Al2 P7 Sc5 (C2/m), ε_biax = -1% in the (010) plane; r²SCAN; density of states within about 0.4 eV of the Fermi energy: 0.111 states/eV per atom; strain energy Es: 2.965 meV atom⁻¹; avg. in-plane stress (+ = tension): -2.555 GPa
Ba1 O2 S1 Ti1 (Pm); SevenNet-0 (machine-learned potential); lowest zone-center optical phonon frequency (negative if imaginary): 59.17 1/cm
MgWO4 (magnesium tungstate) (I41/amd); PBE; crystallographic density Dx: 5.719 g/cm3; average nearest-neighbor distance ⟨dNN⟩: 1.833 Å; length of lattice vector a: 6.756 Å; c: 6.926 Å; average distance from the Mg site to its 8 nearest neighbors: 2.425 Å; vs observed: MgWO4 (P2/c): density = 6.89 g/cm³
Be2Si (Fm-3m), +0.5% biaxial strain in the (001) plane; RPBE+D3; computed E_gap: 0.00 eV
Hf5 S8 Se2 (P-3m1); PET-OMat-S+D3(BJ) (machine-learned potential) (remark: without LO-TO splitting); highest phonon wavenumber at q = 0 (without LO–TO splitting): 333 1/cm
Ag3VO4 (P-1), +1% biaxial strain in the (001) plane; PBEsol (remark: doubtful: it relaxed to a cell whose proportions differ from the given one's by over 8%); computed Eg (direct): 1.118 eV
Cr1 Mg2 O8 W1 (Amm2); SCAN; computed E_gap: 2.84 eV
double perovskite ScPb2SbO6, ε_biax = +4.5% in the (001) plane; PBEsol; volume: 14.1 Å3/atom
Ge1 O4 Si1 (C2221), ε_biax = +1% in the (010) plane; LDA; volume: 13.4 Å3/atom
TiNbCl6 (Fm-3m); PBEsol; length of lattice vector a: 9.522 Å; crystallographic density Dx: 2.719 g/cm3; average nearest-neighbor distance ⟨dNN⟩: 2.370 Å; shortest bond length from Cl to its first coordination sphere: 2.367 Å; maximum distance from Cl to its first-shell neighbors: 2.394 Å
C1 Si1 Sn1 Ta1 (R3m); rev-vdW-DF2; volume: 16.3 Å3/atom
2H delafossite copper aluminum oxide; PBEsol; length of lattice vector a: 2.851 Å; c: 11.29 Å; crystallographic density Dx: 5.124 g/cm3; average nearest-neighbor distance ⟨dNN⟩: 1.869 Å; shortest bond length from Cu to its first coordination sphere: 1.856 Å; maximum distance from Cu to its first-shell neighbors: 1.856 Å; vs observed: a = 2.858, c = 11.293 Å (diffraction); CuAlO2 (delafossite, R-3m): density = 5.06 g/cm³
Ag2 Mg1 S4 Si1 (Pmn21); PET-OMat-S (machine-learned potential); B0: 55 GPa
Mo4SSe6Te (Pm), +1.5% uniaxial strain along [010]; HSE06@PBE; computed E_gap: 1.02 eV
Al3 C6 Zr4 (P63/mmc), +2.4% [0001]/[11-20] shear strain; MACE-MPA-0 (machine-learned potential); strain energy Es: 3.330 meV atom⁻¹; shearing stress: 3.575 GPa
Cd5 S4 Se1 (R3m); MACE-MPA-0 (machine-learned potential); volume: 27.1 Å3/atom
Ge1 O4 Sn1 (P2/c), ε_biax = -2% in the (001) plane; PET-MAD-S 1.6 (machine-learned potential); volume: 10.2 Å3/atom
Ge1 La2 O7 Si1 (Cm), in the In2GeSiO7 lattice; r²SCAN (remark: doubtful); average electron effective mass: 2.24 m_0
C7 Si5 (Cm); SevenNet-l3i5 (machine-learned potential); lowest zone-center optical phonon frequency (negative if imaginary): -129.7 1/cm
SnGe5N8 (R-3m), +2% uniaxial strain along [1-100]; HSE06@PBE; computed Eg (direct): 2.010 eV
Nb1 S2 Se2 W1 (P-6m2); PBE+D3(BJ); density of states within about 0.2 eV of the Fermi energy: 0.491 states/eV per atom
Hf1 S1 Se1 (P3m1), ε_biax = +3% in the (0001) plane; r2SCAN+D3(BJ)-ATM (remark: without LO-TO splitting); highest phonon wavenumber at q = 0 (without LO–TO splitting): 287 1/cm
Pd2 Si2 Th1 (I4/mmm), ε_biax = +1.6% in the (001) plane; SevenNet-l3i5 (machine-learned potential) (remark: without LO-TO splitting); highest phonon wavenumber at q = 0 (without LO–TO splitting): 408 1/cm
Al2 N4 Sc1 Y1 (P2/m), ε_biax = -1% in the (001) plane; HSEsol; computed Eg (direct): 1.601 eV